DFT results

EuIr$_{2}$Si$_{2}$ [I4/mmm] by PBE => unit-cell parameter a 4.115 Å, lattice parameter c 10.190 Å; vs measured: a = 4.084, c = 10.111 Å (300 K, synchrotron powder diffraction)
monoclinic WO3 [P21/c] by BLYP => formation energy from the elements -2.3 eV per atom; vs measured: formation enthalpy -201.45 kcal/mol (298 K, yellow form)
EuO$_{4}$P [P2$_{1}$/c] by BEEF-vdW => spin moment at the Eu site 6.21 Bohr magnetons
β-Na$_{2}$S$_{2}$ [P6$_{3}$/mmc] by HSE06 => volume per atom 22 Å³ per atom; vs measured: Na2S2 (R-3m): volume 26.23 Å³/atom (diffraction)
cubic Br$_{6}$Cs$_{2}$Sn by HSE06, corrected for spin-orbit coupling => calculated min. direct gap 2.60 eV
honeycomb IrNa$_{2}$O$_{3}$ by PBE+D3 => total magnetic moment per atom 0.2 Bohr magnetons per atom
CdCs$_{2}$Ge$_{3}$Se$_{8}$ [P2$_{1}$2$_{1}$2$_{1}$] by SCAN => calculated min. direct gap 1.83 eV; vs measured: band gap 2.49 eV (orthorhombic)
zincblende AlAs by revPBE+D3 => TO phonon wavenumber at the Brillouin zone centre 367 1/cm; vs measured: zone-centre TO phonon 360.9 cm⁻¹ (Raman)